First-principles data

According to rVV10, monoclinic PdSiS<sub>3</sub> (C2/m, monoclinic) (-0.75% strain applied along the [010] axis) has a volume of 21 A^3/atom.

At the optB86b-vdW level, SrCu2O2 (I41/amd) shows a volume of 15 A^3/atom.

According to rigid-ion Morse (force field), orthorhombic magnesium zirconium oxide Mg<sub>2</sub>ZrO<sub>4</sub> (Pbam, orthorhombic) has a volume of 12 A^3/atom.

At the HSE06 level, tetragonal CoAuNi intermetallic (I4mm, tetragonal) (remark: doubtful: the cell isn't fully relaxed) shows a volume of 14 A^3/atom.

At the r²SCAN level, tetragonal RbCs<sub>2</sub>TeH (P4/mmm, tetragonal) shows a volume of 40 A^3/atom.

According to r²SCAN, monoclinic BaAs<sub>2</sub>P (C2/m, monoclinic) has a volume of 27 A^3/atom.

At the r²SCAN+D3(BJ) level, L12 Pt3In (Pm-3m) (-0.8% biaxial strain in the (111) plane) shows a volume of 16 A^3/atom. In the lab, unstrained Pt3In (Pm-3m) shows a volume of 15.86 Å³/atom (diffraction).

At the LAK level, tetragonal PdO shows a volume of 13 A^3/atom. As measured, it has a volume of 12.23 Å³/atom (diffraction).